Compound; Symmetry; System; Theory; Result; experimental value
ε-Ag3Sn; Pmmn; -; r2SCAN+rVV10; "modulus of rigidity (G) 29 GPa; Young's modulus (Y) 80 GPa"; Young's modulus 78.9 GPa (nanoindentation)
tetragonal AgMgCdInTe₄; I-4; -; r2SCAN meta-GGA; r2SCAN high-frequency relative permittivity 7.41; -
β-ZrSi; Cmcm; face: (0 1 0); r2SCAN meta-GGA; "minimum surface energy among terminations of the (010) plane 2.00 J/m2; work function of the most stable (010) termination 3.27 eV"; -
Y16Al15SiO48; P-1; (1-11) surface; r2SCAN meta-GGA; specific surface energy 1.49 J/m2; -
trigonal Ga₂GeSiSb₂; P3m1; -; r2SCAN+rVV10; computed E_gap 0.00 eV; -
orthorhombic PbBe₁₅Se₈S₈; Fmm2; -; DD-RSH-CAM with spin-orbit coupling; computed E_gap 2.11 eV; -
CaTiGeO5; C2/c; -; HSE06 hybrid DFT; "computed direct gap Eg^dir 4.52 eV; computed electronic band gap Eg with SOC included 4.47 eV"; -
orthorhombic NaErTi₂O₆; Pmn2₁; neutral O monovacancy (VO), O-rich regime; r2SCAN meta-GGA; energy of formation 5.65 eV; -